bixbyite Al2O3 (space group Ia-3) / HSE06 (remark: without LO-TO splitting) / highest optical phonon frequency at Γ: 826 cm-1; vs experimental value: Al2O3 (corundum, R-3c): highest zone-centre phonon = 751 cm⁻¹ (ceramic, Raman backscattering)